| Crystal | Space group | System | measured | Method | Remark | Result |
|---|---|---|---|---|---|---|
| Mo-Nb-Al compound MoNbAl₄ | P2, No. 3 | - | - | r²SCAN+D3(BJ) | - | average volume per atom 15.7 Å³ per atom |
| ordered Ba₀.₅Sr₀.₅ZrO₃ | Cmmm, No. 65 | - | - | GGA-PBEsol | - | energy relative to the Pmm2 phase -6.17 meV atom⁻¹ |
| VCuBr2F | P2/m | - | - | rSCAN | doubtful: it includes the strain energy of another functional's geometry | formation enthalpy -1.29 eV atom⁻¹ |
| ordered In₀.₅Ga₀.₅P₀.₅As₀.₅ | Pm, No. 6 | (100)-plane biaxial strain: +1.5% | - | GGA-PBEsol | - | longest center-to-vertex distance in the In coordination polyhedron 2.634 Å; strain along the (100) plane normal -0.817 % |
| Mg2CdZn3O6 | P3m1 | +1% biaxial strain in the (0001) plane | - | HSE06@PBE | - | theoretical energy gap 1.94 eV |
| GaSe | - | sheet | - | r²SCAN | - | electron affinity χ 3.59 eV |
| PbCdSe2 | R-3m | - | - | SevenNet-0 (machine-learned potential) | without LO-TO splitting | maximum zone-center phonon frequency (no LO-TO splitting) 162 cm⁻¹ |
| zinc-blende Si₀.₅Ge₀.₅ | - | - | - | PET-OMat-S (machine-learned potential) | - | empirically estimated Vickers hardness 8.039 GPa; longitudinal sound speed in the polycrystalline material 6.135 km s⁻¹; vt (polycrystal) 3.739 km s⁻¹; Debye temperature from elastic constants 439.1 K |
| Cr-Ir compound CrIr₃ | Pm3̄m, No. 221 | - | a = 3.801 Å (α', ordered Cu3Au type) | GGA-PBE | - | D_calc 18.79 g cm⁻³; mean NN distance 2.698 Å; unit-cell parameter a 3.815 Å; mean Cr-site bond distance (CN = 12) 2.698 Å |
| half-Heusler YPdBi | F4̄3m, No. 216 | - | - | GGA-PBE | - | average volume per atom 25.4 Å³ per atom |
| Ni₆BSi₂ | P6̄2m, No. 189 | uniaxial [0001] strain of +0.8% | - | GGA-PBE | - | theoretical energy gap 0.00 eV |
| Hg₂ZnSTe₂ | P3m1, No. 156 | lattice parameters set to Cd₂ZnSTe₂ values | - | GGA-PBE | - | Voigt–Reuss–Hill shear modulus 10.85 GPa; Hill-averaged Young's modulus 29.95 GPa; elastic constant C11 53.01 GPa; elastic constant C12 35.52 GPa; elastic constant C13 30.62 GPa; elastic constant C33 80.48 GPa |
| Li3Ag3PAs | P3m1 | at 10 GPa | - | GGA-PBEsol | - | ΔV/V -12.07 % |
| AuNiSe2 | Amm2 | at 6 GPa | - | GGA-PBEsol | - | unit-cell parameter a 16.65 Å; unit-cell parameter b 3.600 Å; c lattice constant 7.630 Å; D_calc 9.010 g cm⁻³; mean NN distance 2.350 Å; minimum first-shell coordination distance d_min of Se 2.293 Å |
| indium aluminum nitride (In₂AlN₃) | I4̄m2, No. 119 | - | - | PBE+D3 | - | Voigt–Reuss–Hill shear modulus 62.41 GPa; Hill-averaged Young's modulus 163.3 GPa; elastic constant C11 249.0 GPa; elastic constant C12 57.78 GPa; elastic constant C13 119.7 GPa |
| W₂MoS₄Se₂ | P3m1, No. 156 | uniaxial [0001] strain of +1% | - | PBE+D3(BJ) | - | unit-cell parameter a 3.196 Å; c lattice constant 18.60 Å; D_calc 7.568 g cm⁻³; mean NN distance 2.436 Å; minimum first-shell coordination distance d_min of Se 2.528 Å; longest center-to-vertex distance in the Se coordination polyhedron 2.529 Å |
| Al3P2As | Imm2 | - | - | GGA-PBEsol | - | formation enthalpy -0.53 eV atom⁻¹ |
| ordered Sn₀.₅Ge₀.₅S₀.₂₅Se₀.₇₅ | Pm, No. 6 | - | - | rev-vdW-DF2 | - | me* 0.28 m_e |
| ordered PtGe₀.₂₅Si₀.₇₅ | R3, No. 146 | lattice parameters set to Co₄GeSi₃ values | - | PW91 | - | electronic DOS in a window of about ±0.2 eV centered on the Fermi energy 0.235 states/eV per atom |
| rock-salt PbTe | Fm3̄m, No. 225 | - | volume 33.60 Å³/atom (diffraction) | GGA-PBEsol | - | average volume per atom 33.2 Å³ per atom |
| Ga₃PAs₂ | I4̄m2, No. 119 | - | - | SevenNet-l3i5 (machine-learned potential) | - | average volume per atom 22.6 Å³ per atom |
| Mg3GeO4 | Cm | - | - | vdW-DF | - | me* 0.48 m_e |
| ordered SnS₁.₅Se₀.₅ | P3m1, No. 156 | - | - | PBEsol+D3(BJ) | - | theoretical smallest direct gap 0.906 eV |
| MgSiO₃ | R32, No. 155 | - | MgSiO3 (orthorhombic): density 3.198 g/cm³ (single crystal, 298 K, X-ray density) | GGA-PBE | - | unit-cell parameter a 4.895 Å; c lattice constant 12.90 Å; D_calc 3.736 g cm⁻³; mean NN distance 1.856 Å; minimum first-shell coordination distance d_min of Si 1.824 Å; longest center-to-vertex distance in the Si coordination polyhedron 1.843 Å |